First-principles data

Formula & Symmetry & Theory & Result & experiment \\
\hline
ordered Mg$_{1.5}$Zn$_{1.5}$As$_{2}$ & No. 111 & r²SCAN & density ρ 4.371 g/cc; average nearest-neighbor distance 2.576 Å; unit-cell parameter a 6.030 Å; unit-cell edge length c 5.942 Å; mean Mg-site bond distance (CN = 8) 2.823 Å & - \\
alpha-PbF$_{2}$ & - & rev-vdW-DF2 & density ρ 8.476 g/cc; average nearest-neighbor distance 2.465 Å; unit-cell parameter a 6.441 Å; lattice parameter b 3.888 Å; unit-cell edge length c 7.673 Å; mean Pb-site bond distance (CN = 2) 2.466 Å & density = 8.44 g/cm³ (orthorhombic, 298 K), a = 6.447, b = 3.902, c = 7.651 Å (cotunnite (alpha), powder, 300 K, Pnma setting, x-ray diffraction, on the paper's own axes) \\
SrCoOS & Pmmm & GGA-PBE & density ρ 4.383 g/cc; average nearest-neighbor distance 2.251 Å; unit-cell parameter a 3.879 Å; lattice parameter b 4.172 Å; unit-cell edge length c 4.556 Å; mean Co-site bond distance (CN = 2) 1.939 Å & - \\
NaLaTi2O6 & Fm-3m & r²SCAN & density ρ 5.046 g/cc; average nearest-neighbor distance 2.098 Å; unit-cell parameter a 7.750 Å; mean Ti-site bond distance (CN = 6) 1.937 Å & - \\
NbW$_{2}$TiSe$_{8}$ (niobium tungsten titanium selenide) & No. 156 & PBE+D3(BJ) & density ρ 7.708 g/cc; average nearest-neighbor distance 2.553 Å; unit-cell parameter a 3.352 Å; unit-cell edge length c 25.25 Å; mean Ti-site bond distance (CN = 6) 2.536 Å & - \\
Rh2O3(II)-type Ga$_{2}$O$_{3}$ & - & GGA-PBEsol & density ρ 6.591 g/cc; average nearest-neighbor distance 1.942 Å; unit-cell parameter a 7.356 Å; lattice parameter b 5.013 Å; unit-cell edge length c 5.122 Å; mean Ga-site bond distance (CN = 6) 2.011 Å & Ga2O3 (α (corundum type), R-3c): density = 6.4762 g/cm³ (297 K, X-ray density) \\
ScGaN2 & P4/mmm & GGA-PBE & density ρ 5.496 g/cc; average nearest-neighbor distance 2.203 Å; unit-cell parameter a 3.115 Å; unit-cell edge length c 4.443 Å; mean Ga-site bond distance (CN = 6) 2.209 Å & - \\
YAgZnP$_{2}$ (yttrium silver zinc phosphide) & No. 156 & GGA-PBEsol & density ρ 5.767 g/cc; average nearest-neighbor distance 2.541 Å; unit-cell parameter a 4.046 Å; unit-cell edge length c 6.581 Å; mean Y-site bond distance (CN = 12) 3.101 Å & - \\
Ta-Ag compound Ta$_{2}$Ag & No. 140 & GGA-PBE & density ρ 14.23 g/cc; average nearest-neighbor distance 2.679 Å; unit-cell parameter a 6.561 Å; unit-cell edge length c 5.095 Å; mean Ag-site bond distance (CN = 10) 2.758 Å & - \\
In$_{2}$GaP$_{3}$ (indium gallium phosphide) & No. 156 & GGA-PBEsol & density ρ 4.599 g/cc; average nearest-neighbor distance 2.447 Å; unit-cell parameter a 4.053 Å; unit-cell edge length c 9.955 Å; mean P-site bond distance (CN = 4) 2.486 Å & - \\
Mg$_{2}$Co$_{3}$O$_{5}$ (magnesium cobalt oxide) & No. 44 & GGA-PBEsol & density ρ 4.470 g/cc; average nearest-neighbor distance 1.929 Å; unit-cell parameter a 3.254 Å; lattice parameter b 16.26 Å; unit-cell edge length c 4.289 Å; mean Co-site bond distance (CN = 4) 1.938 Å & - \\
Mg-Hf-Nb compound MgHf$_{2}$Nb & No. 25 & GGA-PBEsol & density ρ 9.787 g/cc; average nearest-neighbor distance 2.948 Å; unit-cell parameter a 2.957 Å; lattice parameter b 14.69 Å; unit-cell edge length c 5.555 Å; mean Nb-site bond distance (CN = 12) 3.050 Å & - \\